Computed values

We ran DFT-PBE on IrCuAl2 [Cmme] and found that its lattice constant a is 5.111 Å, its lattice constant b is 8.124 Å, its lattice constant c is 5.251 Å, its density is 9.435 g/cm³, its mean distance to the nearest neighbour is 2.563 Å and its shortest distance between two atoms is 2.556 Å. Experiment gives it a = 5.065 Å (X-ray powder diffraction, on the paper's own axes).